Simulation summary

[r²SCAN+rVV10] SrAg2PbCl6 [R-3], at 3 GPa: calculated direct band gap = 3.897 eV
[r²SCAN] rhombohedral Rb₂TiCl₆ [R3̄], fixed Rb₂ZrCl₆ cell: calculated direct band gap = 2.509 eV
[HSE] orthorhombic AlBiO₄ [Cmmm]: calculated direct band gap = 1.637 eV
[HSE] hexagonal LiO, (112̄0) in-plane biaxial strain of +2%, no out-of-plane cell relaxation: calculated direct band gap = 4.322 eV; vs experiment: unstrained LiO (P63/mmc): optical gap 3.0 eV (powder, 295 K, UV/Vis diffuse reflectance)
[HSE] orthorhombic RuGe₂ [Pnnm], fixed PtGe₂ cell: calculated direct band gap = 0.828 eV
[r²SCAN-L] PbSn2ZnS4 [Cm], +3% biaxial strain in the (100) plane: calculated direct band gap = 1.357 eV
[HSE03] CsCdP [P-6m2]: calculated direct band gap = 0.863 eV
[GLLB-SC] ZrSnO4 [I-4m2], +0.8% biaxial strain in the (001) plane: calculated direct band gap = 6.153 eV
[HSE] trigonal KIrS₂ [P3̄m1], fixed KIrSe₂ cell: calculated direct band gap = 2.480 eV
[TASK] rhombohedral Al₂AsBi [R3m], fixed Al₂AsSb cell: calculated direct band gap = 1.212 eV
[optB86b-vdW+U] rhombohedral ZnSe [R3m]: calculated direct band gap = 1.569 eV; vs experiment: ZnSe (zincblende, F-43m): band gap 2.67 eV
[HSE] ScInTeS5 [P1]: calculated direct band gap = 2.771 eV, GH = 9.63 GPa, polycrystalline Young's modulus (Hill) = 24.34 GPa, Voigt-Reuss-Hill Poisson ratio ν_VRH = 0.263, aggregate compressional wave velocity VP = 3.079 km s⁻¹, isotropic aggregate VS = 1.745 km s⁻¹
[DD-r²SCANH+SOC] rhombohedral KHCl₂ [R3̄m]: calculated direct band gap = 9.214 eV
[MS-PBEl] tetragonal SrFe₂S₄ [I4/m]: calculated direct band gap = 1.439 eV
[B1WC] monoclinic InAlGa₂TeSe₃ [Cm], (100) in-plane biaxial strain of +1.6%, no out-of-plane cell relaxation: calculated direct band gap = 1.219 eV
[GW (G0W0 from r²SCAN)] rhombohedral MgBe₂Zn₂S₅ [R3m]: calculated direct band gap = 4.423 eV
[HSE06+D3(BJ)] 3R-MoSe₂, -2.4% axial strain in the [0001] direction: calculated direct band gap = 1.882 eV; vs experiment: unstrained MoSe2 (P63/mmc): smallest direct gap 1.54 eV (spectroscopic ellipsometry)
[rVV10] rhombohedral Li₂SnI₆ [R3̄]: calculated direct band gap = 0.642 eV
[GW (G0W0 from PBE)] trigonal Al₂AsSb [P3m1], -2.4% biaxial strain parallel to (101̄0): calculated direct band gap = 0.921 eV
[LAK] rhombohedral LiInSe₂ [R3̄m]: calculated direct band gap = 1.771 eV; vs experiment: LiInSe2 (Pna21): band gap 2.85 eV
[PBEsol+D3(BJ)+SOC] rhombohedral InGaSSe [R3m]: calculated direct band gap = 0.600 eV
[HSE] triclinic Mg₆SO₃Se₂ [P1], +3% biaxial strain parallel to (100): calculated direct band gap = 2.549 eV
[DSH] FrAu2CuSe2 [C2/m], +2% uniaxial strain along [010]: calculated direct band gap = 3.339 eV
[r²SCAN0] rhombohedral CdAl₄As₄S [R3m], (101̄0) in-plane biaxial strain of +1%, no out-of-plane cell relaxation: calculated direct band gap = 3.160 eV
[GW (G0W0 from HSE06)] t-LaNbO₄, +1.5% axial strain in the [001] direction: calculated direct band gap = 6.611 eV; vs experiment: unstrained LaNbO4 (monoclinic fergusonite, C2/c): band gap 4.35 eV (powder, UV-vis diffuse reflectance)
[WC] rhombohedral MgZnS₂ [R3m]: calculated direct band gap = 2.309 eV
[r²SCAN+D3(BJ)] orthorhombic CBrN [Pmmn], pressure: 8 GPa: calculated direct band gap = 5.082 eV
[r²SCAN+D4] orthorhombic In₅P₄Sb [Imm2]: calculated direct band gap = 0.355 eV
[HSE] cubic HgHfF₆ [Fm3̄m]: calculated direct band gap = 6.508 eV
[HSE] CaZn2P2 [P-3m1], +3% uniaxial strain along [11-20]: calculated direct band gap = 1.680 eV
[HSE] trigonal W₄Se₅Te₃ [P3m1], +2% axial strain in the [11̄00] direction: calculated direct band gap = 0.729 eV
[HISS] orthorhombic InTaO₄ [Cmmm], +4.5% shear, axes [010] and [100]: calculated direct band gap = 5.005 eV